Computed values

MoP in P-6m2 by PBEsol+DMFT => maximum long-time d-shell magnetic moment in the paramagnetic phase 0.097 μ_B, max. instantaneous d moment 1.715 μ_B, quasiparticle mass renormalisation 1.090
γ-InSe in R3m, biaxial ε∥ = -3%, (0001) plane by LDA => computed direct band gap 0.737 eV [lab value: unstrained InSe (rhombohedral, R3m): smallest direct gap = 1.35 eV]
Mg2BN2Cl in C2/c by WC => cell volume per atom 14.9 Å³ per atom [lab value: Mg2BN2Cl (Pbca): volume = 14.26 Å³/atom (diffraction)]
ZnHgS2 in Pmn21, +1.5% biaxial strain in the (001) plane, other dimensions held by HSE06 (remark: without LO-TO splitting) => highest phonon wavenumber at q = 0 (without LO–TO splitting) 313 cm-1